Lattice constant a: theory against experiment

Cs3MnF7 (P4/mbm)
- calculated, r2SCAN meta-GGA: 8.333 Å
- calculated, PBE+U: 8.574 Å
- lab: 8.369 Å (diffraction)

berlinite (AlPO4) (P3121)
- calculated, DFT-LDA: 4.892 Å
- calculated, r2SCAN meta-GGA: 4.951 Å
- calculated, DFT (PBEsol): 4.987 Å
- lab: 4.943 Å (berlinite)
- lab: 4.942 Å (berlinite, 298 K, X-ray diffraction)
- lab: 4.94 Å (hexagonal)

NaRuO2 (R-3m)
- calculated, DFT (PBE): 3.101 Å
- lab: 3.018 Å (diffraction)

EuIr2P2 (P3221)
- calculated, PBE+U: 6.747 Å
- lab: 6.671 Å